Computed values

We ran PET-OMat-S (machine-learned potential) on B20 NiSi (-1% uniaxial strain along [001]) and found that its E(ε) − E(0) is 0.232 meV/atom and its applied uniaxial stress (σ > 0 for tension) is -0.785 GPa. We ran PET-OMAD-S+D3(BJ) (machine-learned potential) on defect chalcopyrite CdGa2Te4 in I-4 (+2% biaxial strain in the (100) plane) and found that its mean atomic volume is 30.1 Å^3/atom. As measured, unstrained CdGa2Te4 (I-4) has a volume of 31.32 Å³/atom (diffraction). When W₄S₅Se₃ in Pm, No. 6 (Pm order with 25% unlike pairs) is calculated with SCAN (remark: doubtful: it includes the strain energy of another functional's geometry), the total energy minus that of the Pm configuration in which 35% of pairs are unlike is -0.918 meV/atom. We ran GGA-PBE on Mn₂Rh₂SbIn₃ in Pm, No. 6 (on the lattice of Mn2Rh2SbBi3) and found that its density of states within about 0.4 eV of the Fermi energy is 0.714 states/eV per atom and its max. atomic spin moment m_s is 3.815 μ_B.